{"compound": "A-type La2O3", "system": "under uniaxial strain of +2% in the [11-20] direction", "method": "PBE", "theoretical smallest direct gap [eV]": 3.978, "observed": "La2O3 (C-form, Ia-3): optical gap 5.6 eV (film, onset of strong absorption, UV absorption edge)"}
{"compound": "pyrite-type RuSe2", "method": "HSE06@PBE", "theoretical smallest direct gap [eV]": 1.187}
{"compound": "delafossite YCuO2", "space_group": "R-3m", "method": "PBE0", "theoretical smallest direct gap [eV]": 4.990}
{"compound": "Cu2WS2Se2", "space_group": "P2", "system": "under uniaxial strain of +1.5% in the [010] direction", "method": "B3LYP", "theoretical smallest direct gap [eV]": 2.711}
{"compound": "MoS3", "system": "sheet", "method": "PBEsol", "theoretical smallest direct gap [eV]": 0.828}
{"compound": "ZrPtSe4", "space_group": "P2/m", "system": "under uniaxial strain of +3% in the [100] direction", "method": "PBE0", "theoretical smallest direct gap [eV]": 1.502}
{"compound": "MgInAlO4", "space_group": "R3m", "method": "PBEsol+U", "theoretical smallest direct gap [eV]": 2.792}
{"compound": "ZnV2O6", "space_group": "C2/m", "system": "+0.8% biaxial strain in the (100) plane", "method": "PBE", "remark": "doubtful: this method may have relaxed the cell to another structure than the given one", "theoretical smallest direct gap [eV]": 2.376}
{"compound": "AlN", "space_group": "P63/mmc", "system": "started as NiAs type", "method": "r2SCAN", "theoretical smallest direct gap [eV]": 5.859, "observed": "AlN (F-43m): smallest direct gap 5.93 eV (film, spectroscopic ellipsometry)"}
{"compound": "Al2Ga2P3As", "space_group": "Pm", "system": "at 0.5 GPa", "method": "HSE06@PBE", "theoretical smallest direct gap [eV]": 2.134}
{"compound": "NaO4I", "space_group": "I41/a", "system": "+2.4% uniaxial strain along [110]", "method": "HSE06@PBE", "theoretical smallest direct gap [eV]": 4.013}
{"compound": "ordered W0.25Mo0.75S1.75Se0.25", "space_group": "P3m1", "system": "under uniaxial strain of -4.5% in the [1-100] direction", "method": "rev-vdW-DF2", "theoretical smallest direct gap [eV]": 1.408}